First-principles data

crystal  space group  system  theory  computed smallest direct gap [eV]  lab value
rock-salt YN (001) surface  Fm-3m, #225  film 7.4 angstroms in thickness  DFT (r2SCAN)  0.766  bulk YN (Fm-3m): smallest direct gap = 1.45 eV (powder, optical absorption edge)
3R-MoSe2  -  isolated sheet, layer count 2  rev-vdW-DF2  1.493  bulk MoSe2 (P63/mmc): smallest direct gap = 1.57 eV (300 K, A exciton transition energy, exciton binding not added)
Bi1 Sb3 Se3 Te3 (010) surface  Cm, #8  film 8.3 angstroms in thickness  HSEsol  1.587  -
In1 O3 Sc1  C2/m, #12  -  DFT-PBEsol  2.954  -
K2Pb2PSb  P3m1  (11-20) surface, 4.4 Å film  HSE06@PBE  1.372  -
Na3Cl2Br  P-6m2  -  hybrid DFT (HSE06)  5.116  -
anti-CdCl2-type Cs2O  R-3m  (11-20) surface, 8.2 Å film  HSEsol  1.744  bulk Cs2O (R-3m): smallest direct gap = 2.2 eV (powder, 4.2 K, optical absorption)
C2 Ca1 Mg1 N4  C2/m, #12  -  DFT-PBEsol  4.187  -
CuPt-ordered Ga2PAs  R3m  (11-20) surface, 7.8 Å film  PBE0@PBE  2.978  GaP0.5As0.5 (alloy, F-43m): smallest direct gap = 2.04 eV (polycrystal, 1e+17 carriers per cm³, 300 K, electroreflectance)
CsI  Fm-3m  (110) surface, 13.9 Å film  DFT-PBEsol  3.498  bulk CsI (Pm-3m): band gap = 6.2 eV
SnGeO4  Cmmm  (010) surface, 13.3 Å film  PBE+D3  0.871  -
scheelite-type PbWO4 (001) surface  -  film 6.1 angstroms in thickness  HSE06@PBE  4.981  bulk PbWO4 (I41/a): band gap = 4.7 eV (thermoluminescence and photocurrent)
alpha-cristobalite SiO2 (001) surface  P4_32_12, #96  film 5.3 angstroms in thickness  hybrid DFT (HSE06)  4.997  bulk SiO2 (P42/mnm): optical gap = 8.75 eV (single crystal, 290 K, optical absorption threshold)
Al1 B1 N2  Pmc2_1, #26  -  hybrid DFT (HSE06)  5.993  -
Ba2 O4 Sn1  -  (001)-oriented film, thickness ≈ 13 Å, Pb substituted for the outermost Ba  hybrid DFT (HSE06)  3.992  -
CdSbS2Br  C2/m  (010) surface, 5.9 Å film  WC  1.015  -
Ga1 In5 Se6  Cm, #8  isolated sheet, 1L  HSE06@PBE  2.359  -
S4 Se2 Sn3  C2/m, #12  -  vdW-DF-C09  0.825  -
Ga1 S4 V1  Cmcm, #63  -  hybrid DFT (HSE06)  1.410  -
Ge1 Li2 O3 (100) surface  Cmc2_1, #36  film 14.5 angstroms in thickness  DFT-PBE  3.643  bulk Ge1 Li2 O3 (Cmc21): optical gap = 6.0 eV
rutile HfO2 (001) surface  -  film 9.7 angstroms in thickness  HSE06@PBE  5.525  bulk HfO2 (monoclinic, P21/c): smallest direct gap = 5.61 eV (powder, 300 K, diffuse reflectance)
S1 Se1 Sn1  C2/m, #12  -  revPBE+D3(BJ)  1.063  -
Ge1 Se2  Fdd2, #43  -  HSE06@PBE  2.502  Ge1 Se2 (P21/c): band gap = 2.5 eV (crystalline)
BiSbSeTe2  R3m  sheet, 3 layers  DFT-PBE  0.350  -